Simulation summary

CaIn2 (#194), with -2.4% equibiaxial strain applied parallel to (0001) by DFT (PBEsol) → unit cell dimension a 4.742 Å, lattice constant c 7.724 Å; vs experimental value: unstrained CaIn2 (CaIn2 type, P63/mmc): a = 4.9, c = 7.75 Å
BiCl2F2Na (#99), Br_Cl defect (next to 4 Bi, 4 Cl, 4 F and 1 Na), on 1 of 8 sublattice sites by DFT (PBE) → unit cell dimension a 4.045 Å, lattice constant c 6.813 Å, average distance from the dopant site to its 13 nearest neighbors 3.192 Å, ΔV_atom/V_atom 1.364 %
Ti3Nb3Al2C4 (P-3m1), Hf substituting for Ti (6-fold site), 11.1% Hf by DFT (PBEsol) → unit cell dimension a 3.095 Å, lattice constant c 18.72 Å, average distance from the dopant site to its 6 nearest neighbors 2.242 Å, ΔV_atom/V_atom 1.151 %
SSb3ScTe5, 2D sheet by DFT (PBEsol) → unit cell dimension a 4.061 Å, b lattice parameter 7.371 Å, average nearest-neighbour interatomic distance 2.816 Å, vertical distance between the top and bottom atoms 7.355 Å, average nearest-neighbor distance around S (CN = 3) 2.651 Å
AlAsGaN (#160), Sn_Al defect, on 1 of 7 sublattice sites by DFT (PBEsol) → unit cell dimension a 3.566 Å, lattice constant c 18.03 Å, average distance from the dopant site to its 3 nearest neighbors 2.571 Å, ΔV_atom/V_atom 3.345 %
CPTiW (#160), Cl_P defect, on 1 of 7 sublattice sites by DFT (PBEsol) → unit cell dimension a 3.140 Å, lattice constant c 17.67 Å, average distance from the dopant site to its 6 nearest neighbors 2.665 Å, ΔV_atom/V_atom 1.022 %
δ-hafnium nitride by DFT (PBE) → unit cell dimension a 4.548 Å; vs experimental value: a = 4.525 Å
N8Nb5Ta3 (#6), Zr_Nb defect (site 1 of 5), on 1 of 10 sublattice sites by DFT (PBEsol) → unit cell dimension a 5.136 Å, b lattice parameter 5.519 Å, lattice constant c 5.932 Å, average distance from the dopant site to its 6 nearest neighbors 2.241 Å, ΔV_atom/V_atom 0.666 %
InGaZnO4 (IGZO) (#160), Hg_Ga defect, on 1 of 4 sublattice sites by DFT (PBEsol) → unit cell dimension a 3.373 Å, lattice constant c 25.73 Å, average distance from the dopant site to its 5 nearest neighbors 2.140 Å, ΔV_atom/V_atom 3.434 %
Al4C6Hf3 (#166) by DFT (PBE) → unit cell dimension a 3.322 Å, lattice constant c 49.01 Å
Cd3SeTe3Zn (#160) by DFT (PBE) → unit cell dimension a 4.514 Å, lattice constant c 44.30 Å
Hf2I3P3 (#6), Se_I defect (next to 4 Hf), 16.7% Se substitution by PBE+D3(BJ) → unit cell dimension a 5.587 Å, b lattice parameter 3.804 Å, average distance from the dopant site to its 4 nearest neighbors 2.923 Å, ΔV_atom/V_atom -3.551 %
Nb2AsP (Pc) by DFT (PBE) → unit cell dimension a 4.824 Å, b lattice parameter 4.823 Å, lattice constant c 6.269 Å
Al2In3P5 (#160) by DFT (PBE) → unit cell dimension a 4.083 Å, lattice constant c 50.12 Å, mass density 3.808 g/cm3, average nearest-neighbour interatomic distance 2.456 Å, minimum distance between any two atoms 2.372 Å
bcc Fe (Im-3m), Zn substituting for Fe, 6.25% Zn by r2SCAN meta-GGA → unit cell dimension a 2.868 Å, average distance from the dopant site to its 8 nearest neighbors 2.503 Å, ΔV_atom/V_atom 0.774 %
Cs2F3Rb (#69), (110) biaxial strain ε = -1.2% (a {100} plane of the underlying cubic structure) by DFT (PBE) → unit cell dimension a 5.940 Å, b lattice parameter 6.059 Å, lattice constant c 17.78 Å
MgSc2S4 (magnesium scandium sulfide) (#141), Pb_Sc defect, on 1 of 8 sublattice sites by DFT (PBEsol) → unit cell dimension a 7.527 Å, lattice constant c 10.69 Å, average distance from the dopant site to its 6 nearest neighbors 2.754 Å, ΔV_atom/V_atom 2.159 %
Al2Si2Sr (#164) by DFT (PBEsol) → unit cell dimension a 4.178 Å, lattice constant c 7.327 Å; vs experimental value: a = 4.19, c = 7.429 Å (trigonal CaAl2Si2-type, powder XRD)
HfN2Zr (#51), W_Hf defect, 25% W substitution by DFT (PBEsol) → unit cell dimension a 5.446 Å, b lattice parameter 3.100 Å, lattice constant c 5.372 Å, average distance from the dopant site to its 6 nearest neighbors 2.205 Å, ΔV_atom/V_atom -1.992 %
Ca3Cl3P (#221) by DFT (PBE) → unit cell dimension a 5.712 Å; vs experimental value: a = 5.683 Å (Mg3NF3 type, powder, X-ray diffraction)
AsGa2N (#156), O_N defect (site 2 of 3), 16.7% O substitution by DFT (PBEsol) → unit cell dimension a 3.614 Å, lattice constant c 17.89 Å, average distance from the dopant site to its 4 nearest neighbors 2.094 Å, ΔV_atom/V_atom 1.497 %
face-centered cubic ruthenium by DFT (PBE) → unit cell dimension a 3.809 Å, mass density 12.15 g/cm3, average nearest-neighbour interatomic distance 2.693 Å, minimum distance between any two atoms 2.693 Å; vs experimental value: Ru (P63/mmc): density = 12370 kg/m³ (293 K)
AlCoCu (#216) by DFT (PBEsol) → unit cell dimension a 5.465 Å
dhcp aluminum (#194) by DFT (PBE) → unit cell dimension a 2.854 Å, lattice constant c 9.381 Å, mass density 2.709 g/cm3, average nearest-neighbour interatomic distance 2.854 Å, minimum distance between any two atoms 2.854 Å; vs experimental value: Al (phase not stated): density = 2.7 g/cm³ (293 K, cubic)